Task: estimate the DFT (r2SCAN) result for NaCl-type thorium nitride.
Answer: a-axis length 5.169 Å, mass density 11.83 g/cm³, average nearest-neighbor distance 2.585 Å and Th–neighbour distance averaged over the 6 closest atoms 2.585 Å
Experimentally, it has a = 5.16 Å and a density of 11.9 g/cm³.

Q: What does DFT (LDA) give for Bi2 K2 S6 Sn1 (No. 162) (remark: doubtful)?
A: The directionally averaged hole effective mass (harmonic mean) is 0.686 m0.

Q: What does PET-OMat-S (machine-learned potential) give for Mo1 Ta1 W12 (No. 2)?
A: The G$_H$ is 130.9 GPa, the VRH Young's modulus is 340.4 GPa, the largest normal-mode wavenumber at the simulation cell's Brillouin-zone center is 244.0 cm⁻¹, the enthalpy of mixing ΔH$_{mix}$ from the C2/m end members W$_6$Mo and W$_6$Ta is -10.25 meV atom⁻¹, the Poisson's ratio (Voigt–Reuss–Hill average) is 0.300 and the v$_L$ (polycrystal) is 5.029 km s⁻¹.

Q: What does DFT-PBE give for the (11-20) surface of Ru2Ni (P-3m1) (5.3 Å film)?
A: The work function is 4.5 eV.

Task: estimate the PBEsol+D3(BJ) result for Cl1 F3 Sr2 (No. 160).
Answer: E$_f$ -3.8 eV/atom

Task: estimate the DFT-PBEsol result for a C2 Nb1 V1(10-10) slab (No. 166) (slab thickness = 3.6 Å).
Answer: work function 3.7 eV

Task: estimate the DFT-PBEsol result for $\mathrm{Sb_{Si}}$ (next to 4 Ni, 1 Pd, 1 Pt and 4 Si) in Ni1 Pd2 Pt1 Si4 (No. 99) (12.5% Sb doping, -2.4% biaxial strain in the (001) plane).
Answer: a-axis length 3.232 Å, cell parameter along the c axis 10.33 Å, mean dopant-site bond length (CN = 10) 2.642 Å and ΔV$_{atom}$/V$_{atom}$ 3.102 %

Task: estimate the DFT-PBEsol result for chalcopyrite zinc tin diphosphide.
Answer: V/N 22 Å3/atom

Q: What does revPBE give for $\mathrm{N_{O}}$ in tetragonal zirconium oxide (25% N doping)?
A: The calculated width of the largest electronic gap close to E$_F$ is 0.939 eV and the calculated E$_{gap}$ (HOMO-LUMO) is 0.218 eV.
Experiment gives undoped ZrO2 (tetragonal, P42/nmc) a band gap of 5.8 eV.

Q: What does DFT (LDA) give for an Ir1 Ni1 Si2(100) slab (No. 31) (slab thickness = 6.9 Å)?
A: The DOS within ~0.2 eV of E$_F$ is 0.533 states/eV per atom.

Q: What does DFT-PBE give for an Al1 As2 Bi2 Ga3(010) slab (No. 8) (slab thickness = 8.6 Å)?
A: The surface energy is 0.4 J m⁻².

Q: What does DFT-PBE give for a sheet of TaPt3S8?
A: The E$_f$ is -0.5 eV/atom.

Q: What does rev-vdW-DF2 give for an ultrathin sheet of ordered GaTe$_{0.5}$Se$_{0.5}$ (No. 186) (3 monolayers) (remark: doubtful)?
A: The ionization potential (IP) is 5.7 eV.

Q: What does r2SCAN+D3(BJ) give for a thin (11-20)-oriented layer of Bi1 Mg1 (thickness t ≈ 9 Å)?
A: The DOS within ~0.2 eV of E$_F$ is 0.318 states/eV per atom.

Task: estimate the hybrid DFT (HSE06) result for a sheet of HfZrS4.
Answer: ionization potential (IP) 6.9 eV

Q: What does DFT-PBE give for Al4 Sr1 (No. 139) (remark: doubtful: it includes the strain energy of another functional's geometry)?
A: The E$_f$ is -0.2 eV/atom.

Task: estimate the optB88-vdW result for $\mathrm{Sb_{Te}}$ (site 3 of 4) in ordered CdSe$_{0.2}$Te$_{0.8}$ (No. 8) (1-in-12 replacement) (remark: doubtful: it includes the strain energy of another functional's geometry).
Answer: ΔE$_{sub}$ 1.7 eV

Q: What does mBJ give for neutral $\mathrm{Si_{Ge}}$ in ordered Ge$_{0.5}$Si$_{0.5}$O$_2$ (No. 20) (periodic cell with 24 atoms)?
A: The calculated width of the largest electronic gap close to E$_F$ is 7.413 eV and the calculated E$_{gap}$ (HOMO-LUMO) is 7.413 eV.

Task: estimate the r2SCAN+rVV10 result for Ge3 O16 Si1 Sn4 (No. 44).
Answer: E$_f$ -2.0 eV/atom

Task: estimate the PET-OMat-S (machine-learned potential) result for an ordered In$_{0.4}$Ga$_{0.6}$P(11-20) slab (No. 160) (slab thickness = 4.0 Å).
Answer: surface energy 0.5 J m⁻²

Q: What does DFT-PBE give for Cd1 Mg2 O4 Zn1 (No. 38) (remark: without LO-TO splitting)?
A: The highest phonon wavenumber at q = 0 (without LO–TO splitting) is 569 cm⁻¹.

Task: estimate the DFT (r2SCAN) result for the (11-20) surface of TlAlPAs (P3m1) (10.3 Å film).
Answer: surface energy 0.4 J m⁻²

Q: What does DFT-PBEsol give for Hg2 K1 O4 Rb3 (No. 38)?
A: The calculated band gap is 2.1 eV.

Task: estimate the DFT-PBEsol result for a Ge2 Ni1 Pd1(100) slab (No. 31) (slab thickness = 7.0 Å).
Answer: work function 4.6 eV